First-principles data

HSE06 run on silver dimolybdate in P-1 finished: calculated minimum direct band gap = 2.83 eV, calculated Eg^SOC = 2.74 eV [lab value: smallest direct gap = 2.71 eV (diffuse reflectance), band gap = 2.63 eV (diffuse reflectance)]
HSE06 run on Na2LiVBr6 (sodium lithium vanadium bromide) in R3 finished: calculated minimum direct band gap = 2.62 eV
HSE06 run on K3GaS3 (potassium gallium sulfide) in P21/c finished: calculated minimum direct band gap = 4.12 eV, calculated Eg^SOC = 4.01 eV
HSE06 run on Ag4HgGe2S7 in Cc finished: calculated minimum direct band gap = 1.67 eV, calculated Eg^SOC = 1.62 eV, calculated direct band gap with SOC = 1.66 eV
HSE06 run on C8H24O4P2S in P42/nmc finished: calculated minimum direct band gap = 5.79 eV, calculated Eg^SOC = 5.79 eV
HSE06 run on C11H14O8 in P21 finished: calculated minimum direct band gap = 5.84 eV, calculated Eg^SOC = 5.84 eV
HSE06 run on Li3Y3ZrO8 (lithium yttrium zirconium oxide) in C222 finished: calculated minimum direct band gap = 5.91 eV, calculated Eg^SOC = 5.91 eV
HSE06 run on Tl2AgUBr8 (thallium silver uranium bromide) in P2/m finished: calculated minimum direct band gap = 1.79 eV
r²SCAN+rVV10 run on AgCdCl6 (silver cadmium chloride) in P-1 finished: calculated minimum direct band gap = 0.64 eV
HSE06 run on K3Na2HgF9 (potassium sodium mercury fluoride) in P-3m1 finished: calculated minimum direct band gap = 0.81 eV
r2SCAN run on CuScGeSe3 in Cmcm finished: calculated minimum direct band gap = 0.36 eV
HSE06 run on ZnSnSbP in I212121 finished: calculated minimum direct band gap = 0.52 eV, calculated Eg^SOC = 0.39 eV, calculated direct band gap with SOC = 0.39 eV